1. orthorhombic SnCo2Zr2 (space group Cmmm), (100) face, 7.8 Å thick: r2SCAN+rVV10 density of states within about 0.2 eV of the Fermi energy 0.714 states/eV per atom
2. Ir2CoNi, (100) film, about 7 Å thick, with Pt for the outermost Co: PBEsol net magnetic moment μ 0.14 μB/atom
3. alpha-iron disilicide, Nb at the Si position (Nb_{Si}), site fraction 1/16: r2SCAN substitution energy E_sub 1.33 eV
4. B1 hafnium monocarbide: MS2 theoretical bandgap 0.00 eV
5. monoclinic Y2AsTe (space group C2/m): PBEsol volume 25.9 Å³ per atom
6. orthorhombic Fe7Mn (space group Cmmm), (100) face, 6.9 Å thick: PBEsol (remark: doubtful) WF 3.97 eV
7. rhombohedral Ni5PtCo (space group R3m), (11-20) face, 5.1 Å thick: r2SCAN net magnetic moment μ 0.86 μB/atom
8. KAcCl4 (space group P4/mmm), neutral Cl vacancy, 24-atom cell: r2SCAN total magnetic moment per cell 1 μ_B, highest spin magnetic moment among all atomic sites 0.081 μ_B
9. In2GaAl3P6 (space group P3m1), Pb substituting for In (site 1 of 2), 1 in 6: LDA (remark: doubtful) total magnetic moment per cell 0.019 μ_B, highest spin magnetic moment among all atomic sites 0.002 μ_B
10. rhombohedral SbAlO3 (space group R3m): SevenNet-l3i5+D3(BJ) (machine-learned potential) elastic stiffness constant C44 36.95 GPa, Poisson's ratio (Voigt–Reuss–Hill average) 0.283, polycrystalline longitudinal sound velocity 5.429 km/s, transverse elastic wave velocity in the polycrystal 2.988 km/s, Debye temperature from elastic wave velocities 440.3 K
11. Mg4Pd2Ag3 (space group P-3m1): PBEsol (remark: without LO-TO splitting) highest Γ-point phonon frequency 287 cm⁻¹
12. cubic SnNiSc (space group F-43m), (110) face, 6.5 Å thick: PET-OMat-S (machine-learned potential) surface formation energy 1.20 J/m2
13. trigonal LaSrNaF6 (space group P3), O at the F position (O_{F}) (next to 8 F, 1 La, 1 Na and 2 Sr), 8.33% O doping: r2SCAN total magnetic moment per cell 1 μ_B, highest spin magnetic moment among all atomic sites 0.906 μ_B
14. ε-dititanium nitride (space group P4_2/mnm): GFN1-xTB (tight binding) volume 12.3 Å³ per atom; vs expt.: volume 12.37 Å³/atom (diffraction)
15. In3PtY4, (110)-cut slab, approximately 10 Å thick, indexed in the ordered unit cell, with La on the outermost Y sites: PBEsol density of states within about 0.2 eV of the Fermi energy 0.772 states/eV per atom
16. trigonal Zn2CaP2 (space group P-3m1), (10-11) face, 12.3 Å thick: HSE06@PBE valence band maximum below the vacuum level 5.31 eV; vs expt.: Zn2CaP2 (P-3m1): ionisation energy 5 eV (powder, photoelectron yield spectroscopy)
17. rock salt gallium(III) nitride, Ru at the Ga position (Ru_{Ga}), site fraction 1/16: TM (remark: doubtful: it includes the strain energy of another functional's geometry) substitution energy E_sub 2.27 eV
18. tetragonal Pd9Ti2Mg (space group P4/mmm), neutral vacancy on the Pd sublattice (V_{Pd}) (site 3 of 4), cell size N_atoms = 48: r2SCAN+SOC density of states within about 0.4 eV of the Fermi energy 0.538 states/eV per atom
19. monoclinic Sn2Ag3Au4 (space group C2/m): PBEsol bulk modulus B 117 GPa
20. tetragonal Ni3Pt2Fe2 (space group I4/mmm), (001) face, 12.4 Å thick: PBEsol+DMFT largest long-lived d-shell local moment in the paramagnetic state 2.834 μ_B, max. instantaneous d moment 2.962 μ_B
21. monoclinic gallium sesquisulfide (space group Cc): evGW0@PBEsol theoretical widest band gap in the vicinity of the Fermi level 3.237 eV, theoretical E_LUMO − E_HOMO 3.237 eV; vs expt.: band gap 3.2 eV
22. HfW2TiO8 (space group Immm), (001) surface, 3.4 Å film: r2SCAN density of states within about 0.2 eV of the Fermi energy 0.502 states/eV per atom
23. NbSe2 (space group P63/mmc), Pt substituting for Nb (site 2 of 2), 1 in 16: GFN1-xTB (tight binding) (remark: doubtful: it relaxed to a cell whose proportions differ from the given one's by over 8%) density of states within about 0.4 eV of the Fermi energy 0.911 states/eV per atom
24. monoclinic FeSbSe (space group P2_1/c), (100) face, 11.3 Å thick: HSE06 EA 4.26 eV